Calculations on ZnMnNiO4 in P4_322 with r²SCAN yield a maximum site-projected spin moment of 2.950 μB.

With r²SCAN, we obtain for Rb2NiSi2O6 in C222_1 a maximum site-projected spin moment of 1.660 μB.

Calculations on Mg2Ni5B2Ge in P4/mbm with PBE yield a maximum site-projected spin moment of 0.000 μB.

Calculations on Mn2NiO3 in P-3m1 with r²SCAN yield a maximum site-projected spin moment of 4.136 μB.

With PBE, we obtain for ZrMnSi in Pmc2_1 a maximum site-projected spin moment of 2.090 μB.

Calculations on Co3PO7 in R3m with r²SCAN yield a maximum site-projected spin moment of 2.910 μB.

With r²SCAN, we obtain for NaNiMo2O8 in P2/c a maximum site-projected spin moment of 1.940 μB.

Calculations on LiCr3O8 in Pnnm (+2% [001] uniaxial strain, lateral dimensions fixed) with r²SCAN (remark: not the ground state) yield a maximum site-projected spin moment of 2.313 μB, a strain energy Es of 2.937 meV per atom and a uniaxial stress σ (positive in tension) of 4.023 GPa.

With PBE+U, we obtain for K2CdCrF7 in Imma a maximum site-projected spin moment of 2.920 μB.

Calculations on GdAg2Si2 in I4/mmm with PBEsol yield a maximum site-projected spin moment of 6.776 μB.

With PBE, we obtain for SrTi2ZrO6 in P4/mmm (remark: doubtful) a maximum site-projected spin moment of 0.178 μB.

Calculations on K2Cr2Al2O7 in P-3m1 with PBE+U yield a maximum site-projected spin moment of 2.900 μB.

Calculations on FeCoF4 in Cmmm (-0.8% uniaxial strain along [010]) with vdW-DF-C09 yield a maximum site-projected spin moment of 3.729 μB.

With rSCAN, we obtain for CuGe2Pb3O6 in P4mm a maximum site-projected spin moment of 0.089 μB.

With PBEsol, we obtain for CdMnSeTe in Cm (-1.5% biaxial strain in the (001) plane) a maximum site-projected spin moment of 4.301 μB, a strain energy Es of 2.829 meV per atom and a mean in-plane normal stress in the tension-positive convention of -1.013 GPa.

With LDA (VWN), we obtain for PrBiSe2Cl2 in P4mm a maximum site-projected spin moment of 1.997 μB.

Calculations on InSbNi2O6 in R3 (+2% equibiaxial strain in (0001)) with r²SCAN yield a maximum site-projected spin moment of 1.608 μB. In the lab, InSbNi2O6 (R3) shows an ordered moment of 1.89 μB (for Ni, at 1.7 K, by neutron diffraction, on a powder).

With vdW-DF, we obtain for layered Li2MnO3 in C2/m (-3% equibiaxial strain in (001)) a maximum site-projected spin moment of 2.563 μB. Experiment gives unstrained Li2MnO3 (C2/m) an ordered moment of 2.296 μB (single crystal, for Mn, 10 K, single-crystal neutron diffraction).

With PBEsol+U, we obtain for a 2D sheet of HgNiCl4 a maximum site-projected spin moment of 1.726 μB.

With r²SCAN, we obtain for AgZnFeF6 in P321 a maximum site-projected spin moment of 4.270 μB.

With r²SCAN, we obtain for LaBi2FeO6 in R3 (under 5 GPa pressure) a maximum site-projected spin moment of 4.075 μB.

Calculations on Li3Mn2GaO6 in C2/m with r²SCAN yield a maximum site-projected spin moment of 3.690 μB.

With r²SCAN, we obtain for spinel HgCr2S4 a maximum site-projected spin moment of 3.067 μB. When it is measured, the ordered moment is 2.71 μB (for Cr, 4.2 K).

With PBEsol, we obtain for TiVO4 in P2_1/c a maximum site-projected spin moment of 0.700 μB.

Calculations on Ni3SO6 in R3 (+0.75% equibiaxial strain in (0001)) with LDA+U (remark: not the ground state) yield a maximum site-projected spin moment of 1.702 μB.

Calculations on CaCoF4 in C2/c with PBE+U yield a maximum site-projected spin moment of 2.790 μB.

Calculations on MnPS3 in C2/m (+2.4% biaxial strain in the (001) plane) with rev-vdW-DF2 yield a maximum site-projected spin moment of 4.198 μB, a strain energy Es of 8.682 meV per atom and a mean in-plane normal stress in the tension-positive convention of 2.921 GPa. Measurements on unstrained MnPS3 (monoclinic layered, antiferromagnetic, C2/m) find an ordered moment of 4.43 μB (for Mn, neutron powder diffraction).

With MS2, we obtain for NiO in R-3m a maximum site-projected spin moment of 1.573 μB. In experiments on it, the ordered moment is 1.8 μB (NaCl type, rhombohedrally distorted, for Ni).

Calculations on CuFeSeTe in Pmm2 (-0.8% biaxial strain in the (001) plane) with LDA yield a maximum site-projected spin moment of 2.815 μB.

Calculations on H4FeNiO4 in P2/m with HSE06 yield a maximum site-projected spin moment of 3.524 μB.

With PBE+U, we obtain for Sr2VIrO6 in C2/m a maximum site-projected spin moment of 0.000 μB.

With AM05, we obtain for Be5CoO6 in Cm (remark: not the ground state) a maximum site-projected spin moment of 2.392 μB.